| Crystal | Symmetry | Case | measured | Theory | Remark | Result |
|---|---|---|---|---|---|---|
| TaNi2Al | Fm-3m, No. 225 | +0.5% biaxial strain in the (001) plane | - | hybrid DFT (HSE06) | - | density of states within about 0.2 eV of the Fermi level 0.365 states/eV per atom; mean Fermi velocity 5.292 10⁵ m/s; energy relative to the unstrained cell 0.325 meV/atom; mean in-plane stress, positive in tension 0.814 GPa |
| ScTiZn | P4/nmm, No. 129 | - | - | BEEF-vdW | - | formation energy -0.2 eV per atom |
| B4CO4 | I-4, No. 82 | - | - | evGW0@r2SCAN | - | theoretical smallest direct gap 8.360 eV |
| CuAlS2 | P42/m | - | CuAlS2 (chalcopyrite, I-42d): band gap = 3.5 eV (298 K) | DD-r2SCANH | - | theoretical band gap 4.9 eV |
| LiCo2Ge | Fm-3m, No. 225 | - | volume = 11.41 Å³/atom (diffraction) | DFT (r2SCAN) | - | volume 11 Å³ per atom |
| Ba2Sr2P2O | I4/mmm, No. 139 | - | - | hybrid DFT (HSE06) | - | lowest optical phonon at the zone centre (negative if imaginary) 54.89 cm⁻¹ |
| TaSi | Pnma | +1% uniaxial strain along [001] | - | HSEsol+SOC | - | theoretical band gap 0.0 eV |
| Mg5In | P-62m, No. 189 | - | - | hybrid DFT (HSE06) | - | theoretical band gap 0.0 eV |
| BaPdInSn2 | I4mm, No. 107 | - | - | DFT (PBEsol) | - | elastic constant C33 95.22 GPa; elastic constant C44 26.12 GPa; Drude plasma energy (mean over directions) 3.938 eV; Drude plasma energy (in the basal plane) 3.839 eV; Drude plasma energy (along c) 4.130 eV; resistivity times mean free path, ρλ (mean over directions) 23.18 10⁻¹⁶ Ω m² |
| CaIn2O4 | Cmcm, No. 63 | - | - | BLYP | - | formation energy -2.1 eV per atom |
| Ba2BiTaO6 | R-3 | +2% biaxial strain in the (10-10) plane, other dimensions held | Ba2BiTaO6 (R-3): band gap = 3.2 eV (film, 40 nm, optical absorption) | hybrid DFT (HSE06) | doubtful: the cells may differ in a second way, such as a distortion that only some of them made, so their differences needn't come from the stated change | theoretical band gap 3.6 eV |
| Ca2Ag2SeTeF2 | P4mm | - | - | DFT (PBEsol) | doubtful | hole mass (harmonic mean over directions) 0.706 m_e |
| ScHfP2 | R-3m, No. 166 | - | - | PET-OMAD-S (machine-learned potential) | - | volume 18 Å³ per atom |
| CdAl2S4 | I4/m, No. 87 | - | - | DFT (PBEsol) | - | highest zone-centre vibration of the computed cell 484.5 cm⁻¹ |
| γ-InSe | - | -1.2% biaxial strain in the (0001) plane | - | r2SCAN+D3(BJ) | - | energy relative to the unstrained cell 2.386 meV/atom; mean in-plane stress, positive in tension -1.073 GPa |
| Ir4NiSi2 | R-3m, No. 166 | +4.5% biaxial strain in the (0001) plane | - | PET-OMAD-S (machine-learned potential) | - | lowest optical phonon at the zone centre (negative if imaginary) 77.47 cm⁻¹ |
| LaPdZnGe2 | I-4m2, No. 119 | - | - | PET-OMAD-S (machine-learned potential) | - | formation energy -0.7 eV per atom |
| Ba2CoAgC | P4/mmm, No. 123 | at 1.5 GPa | - | PBEsol+DMFT | - | theoretical band gap 0.0 eV |
| NbVS3Te | P3m1 | - | - | PBEsol+DMFT | - | largest lasting moment of a d shell in the paramagnet 0.661 μB; largest instantaneous moment of a d shell 1.931 μB; mass enhancement of the quasiparticles 1.481 |
| Nb4B2SnTe | P-6m2, No. 187 | - | - | DFT (PBEsol) | - | formation energy -0.5 eV per atom |
| ScAgGa2 | Fm-3m, No. 225 | - | - | hybrid DFT (HSE06) | - | theoretical band gap 0.0 eV |
| YNi2P2 | P-3m1, No. 164 | - | - | DFT (r2SCAN) | - | density of states within about 0.2 eV of the Fermi level 0.696 states/eV per atom; Drude plasma energy (mean over directions) 4.749 eV; Drude plasma energy (in the basal plane) 4.845 eV; Drude plasma energy (along c) 4.552 eV; resistivity times mean free path, ρλ (mean over directions) 11.22 10⁻¹⁶ Ω m²; resistivity times mean free path, ρλ (in the basal plane) 10.55 10⁻¹⁶ Ω m² |
| TaW6 | R-3m | - | - | EAM (force field) | - | lowest optical phonon at the zone centre (negative if imaginary) 126.2 cm⁻¹ |
| MgSn3Se4 | Cmmm, No. 65 | - | - | PET-OMat-S (machine-learned potential) | - | shear modulus (Hill average) 23.91 GPa; Young's modulus (Hill average) 61.74 GPa; Poisson's ratio (Hill average) 0.291; longitudinal speed of sound in a polycrystal 3.846 km/s; transverse speed of sound in a polycrystal 2.087 km/s; elastic Debye temperature 233.0 K |
| NaLaTe2 | R-3m, No. 166 | - | - | DFT (PBEsol) | - | formation energy -1.4 eV per atom |
| CaAg2Si2 | I4/mmm, No. 139 | - | - | DFT (r2SCAN) | - | lattice constant a 4.252 Å; lattice constant c 10.54 Å; density 5.439 g/cm³; mean distance to the nearest neighbour 2.594 Å |
| BaLa2SnO6 | R3 | - | - | DFT (PBEsol) | - | static dielectric constant 19 |
| wurtzite ZnTe | P63mc | -1.5% uniaxial strain along [11-20] | unstrained ZnTe (F-43m): highest zone-centre phonon = 176.8 cm⁻¹ (inelastic neutron scattering at room temperature) | DFT (PBEsol) | without LO-TO splitting | highest zone-center phonon 186 cm⁻¹ |
| MoAu3Zn2 | P4/mmm, No. 123 | - | - | DFT (r2SCAN) | - | theoretical band gap 0.0 eV |
| WNi4Al3 | I4/mmm, No. 139 | - | - | DFT (r2SCAN) | - | density of states within about 0.2 eV of the Fermi level 0.499 states/eV per atom |
| wolframite-type MgMoO4 | P2/c, No. 13 | at 6 GPa | MgMoO4 (C2/m) at ambient pressure: volume = 13.23 Å³/atom (293 K, diffraction) | BLYP | - | volume 11 Å³ per atom |
| ordered Mg0.8Zn0.2Se | R3m, No. 160 | - | - | DFT (PBEsol) | - | formation energy -1.1 eV per atom |